Computed values

crystal	space group	case	method	volume per atom [Å³ per atom]	measured
VPt3	P63/mmc	no spin	HSE06	14	VPt3 (Pm-3m): volume = 14.49 Å³/atom (diffraction)
VCoCd2	P4/mmm	-	r²SCAN	17	-